Pb3F5I (Cmc2_1); HSE06; theoretical band gap 4.08 eV
HfSnO4 (Cm); PBE0; theoretical band gap 5.04 eV
CdS (cadmium sulfide) (P6_3mc); HSE06@PBE; theoretical band gap 1.92 eV [experiment: CdS (phase not stated): band gap = 2.4 eV (bulk crystal)]
Al2PBi (R-3m), -1.2% isotropic strain within the (0001) plane; PBEsol; theoretical band gap 0.00 eV
Ag2PbAsI (P3m1), +1.5% isotropic strain within the (0001) plane; SCAN; theoretical band gap 0.56 eV
Mg2AsI (R3m); HSE06@PBE; theoretical band gap 1.57 eV
HfZrO4 (HZO) (Cmmm); PBEsol; theoretical band gap 3.68 eV
NbPdGe (P4/nmm), on the lattice of VPdGe; PBEsol; theoretical band gap 0.00 eV
CdMnSSe (Cm), +3.6% [010]/[001] shear strain; HSEsol; theoretical band gap 2.25 eV
Ag2NiSn (Pmn2_1), -0.8% isotropic strain within the (010) plane; PBEsol; theoretical band gap 0.00 eV
Hf3ZrO8 (P-42m); HSE06; theoretical band gap 6.10 eV
MgZnO2 (P3m1); GW (G₀W₀@PBE); theoretical band gap 3.56 eV [experiment: Mg0.5Zn0.5O (alloy): band gap = 4.5 eV (film)]
Ba2YNbO6 (BYNO) (Fm-3m), -2% isotropic strain within the (111) plane; HSE06@PBE; theoretical band gap 4.84 eV [experiment: unstrained Ba2YNbO6 (Fm-3m): band gap = 3.8 eV (powder, diffuse reflectance)]
Ga2NAs (P-4m2), +2.25% [100]/[001] shear strain; HSE06; theoretical band gap 0.00 eV
CdCl2 (cadmium chloride) (R-3m); rev-vdW-DF2; theoretical band gap 3.09 eV [experiment: band gap = 6.4 eV (single crystal, near-normal-incidence reflectance)]
PbGeCS (P3m1), -0.5% isotropic strain within the (0001) plane; PBEsol+D3(BJ); theoretical band gap 0.00 eV
hexagonal zinc selenide, uniaxial ε_[0001] = +1.6%, ε⊥ = 0; HSE06@PBE; theoretical band gap 2.03 eV [experiment: ZnSe (P63mc): band gap = 2.87 eV (at 15 K, by transmission spectroscopy, on a single crystal)]
MgCdS2 (R-3m), at 12 GPa; GW (G₀W₀@PBE); theoretical band gap 2.60 eV
SiSn (R-3m); HSE06; theoretical band gap 0.97 eV
NaLiZrMoO6 (R3), on the lattice of NaLiTiMoO6; mBJ; theoretical band gap 3.08 eV
InTe (indium monotelluride) (C2/m); PBE+D3(BJ) (remark: doubtful: the gap is so narrow that the bands may be crossed or inverted); theoretical band gap 0.09 eV [experiment: InTe (I4/mcm): band gap = 0.22 eV (polycrystal, optical absorption)]
WMoS2Te2 (P-6m2); PBE (remark: doubtful: the gap is so narrow that the bands may be crossed or inverted); theoretical band gap 0.05 eV
PtCoSi4 (R-3m), at a pressure of 10 GPa; revTPSS; theoretical band gap 0.00 eV
WRe2S3Se3, sheet; HSE06@PBE; theoretical band gap 0.80 eV
AgBiAsI (Pmc2_1); SCAN; theoretical band gap 0.00 eV
thallium indium disulfide-II, +4.5% [0001]/[11-20] shear strain; r²SCAN; theoretical band gap 0.72 eV [experiment: unstrained TlInS2 (layered, C2/c): band gap = 2.28 eV (fundamental absorption edge)]
LaLuTa2O8 (C2), +1% isotropic strain within the (001) plane; HSE06@PBE; theoretical band gap 5.94 eV
YAlN2 (Ima2); HSE06@PBE; theoretical band gap 2.57 eV
SnHgSeTe (Pmm2), uniaxially strained by +1.5% along [010]; r²SCAN; theoretical band gap 0.00 eV
Y2FeAlO6 (P4/mmm), at a pressure of 12 GPa; PBE+U; theoretical band gap 0.00 eV
HfTaO4 (P4/mmm); LDA (VWN); theoretical band gap 0.00 eV
SrAl2ZrO6 (P4/mmm); GW (G₀W₀@PBE); theoretical band gap 3.10 eV